formula & space group & method & remark & computed band gap [eV] & experiment \\
\hline
NaPF$_6$ & R$\bar{3}$m, rhombohedral & HSE06 & - & 9.6 & - \\
TlAuCl$_4$ & C2/c, monoclinic & HSE06 & - & 2.5 & - \\
HgIF & Cmc2$_1$, orthorhombic & r2SCAN+D4 & - & 2.3 & - \\
defect chalcopyrite HgGa$_2$Se$_4$ & - & G0W0 with spin-orbit coupling & - & 2.0 & band gap = 1.95 eV \\
KH$_2$Cl$_3$ & Imm2, orthorhombic & HSE06 & - & 7.1 & - \\
Tl2O & P42/mnm & HSE06 & - & 0.7 & - \\
LiTbCr$_2$O$_8$ & P$\bar{4}$n2, tetragonal & DD-r2SCANH & 4f levels left out & 5.3 & - \\
Rb$_2$TlCl$_3$ & P$\bar{3}$m1, trigonal & HSE06 & - & 5.0 & - \\